Calculated properties

When monoclinic ordered Ge0.3Si0.7 (Cm) (uniaxial strain ε = -0.8% along [010]) is calculated with HSE06@PBE, the calculated band-gap energy is 0.9 eV. Measurements on Ge0.3Si0.7 (alloy, amorphous) find an optical gap of 1.5 eV (film, hydrogenated (a-Si1-xGex:H)).
When In2AlAs3 (I-4m2) (-3% uniaxial strain along [110]) is calculated with GW (G0W0@PBE), the calculated band-gap energy is 0.9 eV.
When orthorhombic ordered Hf0.5Ti0.5Ge (Pmn21) (with the lattice vectors of HfTiSi2) is calculated with DFT-PBE, the calculated band-gap energy is 0.0 eV.
When tetragonal intermetallic Cu3Au5 (I4/mmm) (uniaxial strain ε = -0.8% along [110]) is calculated with DFT-PBEsol, the calculated band-gap energy is 0.0 eV.
We ran PBE0@PBE on wurtzite AlP (P63mc) (on the lattice of GaP) and found that its calculated band-gap energy is 3.4 eV. In experiments on unstrained AlP (F-43m), the band gap is 2.45 eV (300 K, indirect).
We ran DFT (LDA) on rhombohedral MgCdZn4S6 (magnesium cadmium zinc sulfide) (R3m) ((11-20) biaxial strain, ε∥ = +1%, ε⊥ = 0) and found that its calculated band-gap energy is 1.5 eV.
When orthorhombic Ga2 In2 P3 Sb1 (Amm2) (ε = -2.4% along [100], all other strain components zero) is calculated with PBE+D4, the calculated band-gap energy is 0.0 eV.
We ran DFT-PBEsol on tetragonal Pb2HfNbO6 (lead hafnium niobium oxide) (P4mm) (under 9 GPa) and found that its calculated band-gap energy is 0.0 eV.
When tetragonal Mg7MnAs4 (magnesium manganese arsenide) (P-42m) (under 2 GPa) is calculated with DFT-PBE, the calculated band-gap energy is 0.0 eV.
When tetragonal BST50 (BaSrTi2O6) (P4/mmm) (under 6 GPa) is calculated with HSEsol, the calculated band-gap energy is 3.2 eV. In experiments on Ba0.5Sr0.5TiO3 (alloy, Pm-3m), the optical gap is 3.96 eV (film).
We ran DFT (LDA) on orthorhombic Ag2InGaTe4 (silver indium gallium telluride) (Fmm2) (uniaxial strain ε = +2.4% along [010]) and found that its calculated band-gap energy is 0.0 eV. As measured, AgGa0.5In0.5Te2 (alloy, I-42d) has a band gap of 1.12 eV (film, 295 K, optical absorption edge).
We ran GW (G0W0@LDA) on zinc-blende aluminum arsenide (F-43m) and found that its calculated band-gap energy is 2.0 eV. When AlAs (F-43m) is measured, the band gap is 2.16 eV (298 K).
When trigonal ordered Si0.5Ge0.5 (P3m1) is calculated with LAK, the calculated band-gap energy is 1.0 eV. When Si0.5Ge0.5 (alloy, amorphous) is measured, the optical gap is 1.45 eV (film, hydrogenated a-Si,Ge:H, about 50 at.% Ge, glow discharge, Tauc plot).
We ran HSE06@PBE on tetragonal tungsten triselenide (WSe3) (P4/ncc) ((001) plane strained biaxially by -1%) and found that its calculated band-gap energy is 0.8 eV.
When rhombohedral C2 N3 Nb1 Ti4 (R3m) is calculated with DFT (LDA), the calculated band-gap energy is 0.0 eV.
We ran DFT-PBEsol on ScIn3O6 (Cm) and found that its calculated band-gap energy is 1.5 eV.